ZrCuSn [F$\bar{4}$3m] was studied in GGA-PBE, where its average volume per atom equals 20.2 Å^3/atom.
Ce$_2$AlCrO$_6$ [Fm$\bar{3}$m] was studied in r2SCAN meta-GGA, where its ΔE$_f$ equals -3.31 eV per atom.
Within r2SCAN meta-GGA, YPtHg [P$\bar{6}$2m] is found to have a B$_0$ of 110 GPa.
Experimentally, KCuC2 (P42/mmc) has a volume of 22.92 Å³/atom (diffraction). Within r2SCAN meta-GGA, KCuC2 [P42/mmc] is found to have an average volume per atom of 22.5 Å^3/atom.
Ti$_2$O$_3$ [C2/c] was studied in r2SCAN+U+rVV10, where its largest local moment equals 0.61 μ_B, its magnetization equals 0.00 T and its FM stabilisation energy against the most favourable competing order equals -108 meV per magnetic atom.
In experiments on NaOH (Cmcm), the formation enthalpy is -426.6 kJ/mol (α, 298 K). In experiments on NaOH (P21/m), the volume is 10.98 Å³/atom (diffraction). Within RPBE, α-NaOH [Cmcm] (compare: structure) is found to have a GGA-RPBE atomic volume of 14.84 Å^3/atom and an E$_{form}$ (GGA-RPBE) of -1.234 eV per atom.
Mg$_3$WN$_4$ [I$\bar{4}$2m] was studied in r2SCAN meta-GGA, where its magnetic moment equals 0.00 μB/atom.
IrAu$_3$Zn$_4$ [Im$\bar{3}$m] was studied in r2SCAN meta-GGA, where its ΔE$_f$ equals -0.20 eV per atom.
Li$_4$Ni$_3$SnO$_8$ [C2/m] was studied in r2SCAN+U, where its largest local moment equals 1.68 μ_B, its magnetization equals 0.32 T and its FM stabilisation energy against the most favourable competing order equals 3 meV per magnetic atom.
MnCl3 [Fddd] was studied in GGA-PBE, where its average volume per atom equals 26.0 Å^3/atom.
Experimentally, CsAuO (I4/mmm) has a volume of 26.54 Å³/atom (diffraction). Within GGA-PBE, CsAuO [I4/mmm] is found to have an average volume per atom of 28.3 Å^3/atom.
PdBr2 [C2/m] was studied in r2SCAN meta-GGA, where its computed energy band gap equals 0.72 eV.
Within r2SCAN+U+rVV10, Li2MoCl6 [R-3] is found to have a ΔE$_f$ of -1.52 eV per atom.
Within PBEsol+U+V, NaAgFe$_2$O$_4$ [P$\bar{3}$m1] (element: Fe) is found to have a mean Hubbard parameter U from linear-response calculations of 5.81 eV, a metal–ligand Hubbard ⟨V⟩ (LR) of 0.93 eV and a d-projected weight at the valence-band maximum (VBM) within PBEsol+U+V of 34 %.
Within r2SCAN meta-GGA, Dy$_2$CoRuO$_6$ [P2$_1$/c] is found to have a ΔE$_f$ of -2.57 eV per atom.
Measurements on HgBr2 (Cmc21) find a volume of 32.73 Å³/atom (diffraction). Within r2SCAN+D4, HgBr$_2$ [Pnma] is found to have an average volume per atom of 32.4 Å^3/atom.
Within r2SCAN+rVV10, NdAuBi$_2$ [P4/nmm] is found to have an energy released on N$_2$ uptake of 1.02 eV per molecule.
Cs$_2$NiSnCl$_6$ [Fm$\bar{3}$m] was studied in HSE06 hybrid DFT, where its electronic band gap at the HSE06 level equals 2.61 eV.
Cs$_2$Co$_2$O$_5$ [Cmc2$_1$] was studied in r2SCAN+U, where its average volume per atom equals 19.6 Å^3/atom.
BaPa$_2$TiN$_5$ [Immm] (pH: 7) was studied in a Pourbaix diagram (r2SCAN, with tabulated energies of ions and oxides), where its Gibbs free energy relative to the stable Pourbaix phases at 1.23 V and pH 7 equals 3.67 eV per atom, its atomic fraction lost to dissolution or gas evolution at pH 7 and 1.23 V (excluding O and H) equals 67 % and its PBR based on oxygen-containing solid products (pH 7, 1.23 V) equals 1.1.
Within r2SCAN meta-GGA, LaSnSbO6 [P312] is found to have a magnetic moment of 0.00 μB/atom.
Within r2SCAN+rVV10, Tl$_2$SrTa$_2$O$_7$ [I4/mmm] is found to have an average volume per atom of 14.9 Å^3/atom.
Within r2SCAN+rVV10, Be$_4$OF$_6$ [P6mm] is found to have an average volume per atom of 10.5 Å^3/atom.
Pb$_2$BeF$_6$ [C2] was studied in GGA-PBE, where its computed E$_g$ (direct) equals 4.93 eV.
Within r2SCAN meta-GGA, Cu$_2$Mn$_2$SiTe$_5$ [C2] is found to have a magnetic moment of 0.00 μB/atom.
LiFeTcO$_4$ [Imma] was studied in HSE06 hybrid DFT, where its magnetic moment equals 0.29 μB/atom.
Measurements on Al0.5In0.5N (alloy, wurtzite, P63mc) find an optical gap of 2.56 eV (film, sputtered on sapphire, degenerate n-type 10^20-10^21 cm-3, Burstein-Moss shifted). InAlN$_2$ [I$\bar{4}$2d] was studied in HSE06 hybrid DFT, where its computed energy band gap equals 2.54 eV.
K$_3$CrF$_6$ [Fm$\bar{3}$m] was studied in r2SCAN+U, where its largest local moment equals 2.40 μ_B, its magnetization equals 0.21 T and its FM stabilisation energy against the most favourable competing order equals 0.0 meV per magnetic atom.
TmOBr [P4/mmm] was studied in r2SCAN meta-GGA, where its ΔE$_f$ equals -2.75 eV per atom.
Within r2SCAN+D4, TiTeSe [P2$_1$/m] is found to have a magnetic moment of 0.00 μB/atom.
Within r2SCAN meta-GGA, Co3SnN [Pm-3m] is found to have a magnetic moment of 0.72 μB/atom.
Within HSE06 hybrid DFT, CrVO4-type InPO$_4$ is found to have a computed E$_g$ (direct) of 4.75 eV.